First-principles data

Q: What does SCAN+rVV10 give for Pb$_2$Sn$_3$Si$_3$ in P3m1?
A: The mean atomic volume is 29.8 Å³/atom.

Task: estimate the HSE06 hybrid DFT result for MgB$_2$SeS$_3$ in Cm (+0.75% biaxial strain in the (100) plane).
Answer: mean atomic volume 18.5 Å³/atom

Q: What does DFT (PBEsol) give for In$_2$CuAgSe$_2$Te$_2$ in C2?
A: The mean atomic volume is 28.4 Å³/atom.

Task: estimate the PBEsol+D3 result for chalcopyrite copper indium telluride (-1.5% biaxial strain in the (110) plane).
Answer: mean atomic volume 28.1 Å³/atom
Experimentally, unstrained CuInTe2 (I-42d) has a volume of 29.33 Å³/atom (diffraction).

Task: estimate the r2SCAN meta-GGA result for SnPdBaSi$_2$ in I4mm.
Answer: mean atomic volume 22.5 Å³/atom

Q: What does r2SCAN+SOC give for InZnScLu in I4/mmm (-1.5% biaxial strain in the (110) plane)?
A: The mean atomic volume is 21.2 Å³/atom.

Task: estimate the GFN1-xTB (tight binding) result for silicon carbide in Imm2 (at 4 GPa).
Answer: mean atomic volume 11.9 Å³/atom
Experiment gives SiC (24-layer polytype, R3m) at ambient pressure a volume of 10.37 Å³/atom (diffraction).

Task: estimate the DFT-LDA result for RbCsS$_2$ in Imm2.
Answer: mean atomic volume 36.4 Å³/atom

Q: What does SG4 give for ZnHf$_3$ in Pm-3m?
A: The mean atomic volume is 19.3 Å³/atom.

Task: estimate the DFT (PBEsol) result for TiLa$_2$O$_5$ in Cmcm.
Answer: mean atomic volume 16.2 Å³/atom
In the lab, TiLa2O5 (Pnma) shows a volume of 15.46 Å³/atom (293 K, diffraction).

Q: What does PET-OMat-S (machine-learned potential) give for rutile germanium dioxide (-2% uniaxial strain along [110])?
A: The mean atomic volume is 9.6 Å³/atom.
Experiment gives unstrained GeO2 (P42/mnm) a volume of 9.21 Å³/atom (diffraction).

Task: estimate the PET-MAD-S 1.6 (machine-learned potential) result for SrN$_6$ in Fddd.
Answer: mean atomic volume 15.0 Å³/atom

Task: estimate the MACE-MPA-0 (machine-learned potential) result for BaAgZn2Ga in Imm2.
Answer: mean atomic volume 23.4 Å³/atom

Task: estimate the r2SCAN meta-GGA result for ZnCd$_4$MgTe$_6$ in P3m1.
Answer: mean atomic volume 33.9 Å³/atom

Task: estimate the HSE12s result for SnNi in P2$_1$3.
Answer: mean atomic volume 15.8 Å³/atom
When SnNi (P63/mmc) is measured, the volume is 18.18 Å³/atom (diffraction).

Q: What does r2SCAN meta-GGA give for HgSr$_2$O$_2$Cl$_2$ in C2/m (+1% biaxial strain in the (001) plane)?
A: The mean atomic volume is 22.3 Å³/atom.